DFT results

PET-OMat-S (machine-learned potential) gives hexagonal RhSn (P6₃/mmc, No. 194) a volume of 20 Å³ per atom. Experimentally, RhSn (P213) has a volume of 16.92 Å³/atom (diffraction). SevenNet-l3i5 (machine-learned potential) gives CuIr (P4/mmm) a volume of 14 Å³ per atom. revTPSS gives tetragonal Co₃Cu₃Fe₂ (P-4m2, No. 115) a net moment of 1.3 μB per atom. DFT (PBEsol) gives Ti3NiSi4 (Pm) (-0.75% uniaxial strain along [001]) a density of states within about 0.2 eV of the Fermi level of 0.534 states/eV per atom. PET-OMat-S (machine-learned potential) gives trigonal Al₂CNZr₄ (P-3m1, No. 164) (-1.5% uniaxial strain along [11-20]) an energy relative to the unstrained cell of 2.464 meV/atom and a uniaxial stress, positive in tension of -3.135 GPa. DFT (PBEsol) predicts that cubic GeZn₂ (Fd-3m, No. 227) (on the lattice of Au2Ge) (remark: doubtful) has a density of states within about 0.2 eV of the Fermi level of 0.362 states/eV per atom. Stillinger-Weber (force field) predicts that trigonal CdHgSSe (P3m1, No. 156) has a lowest optical phonon at the zone centre (negative if imaginary) of 64.86 cm⁻¹. PBE+D3(BJ) gives trigonal MoSe₈Ta₂W (P3m1, No. 156) (-1.5% uniaxial strain along [11-20]) a volume of 20 Å³ per atom.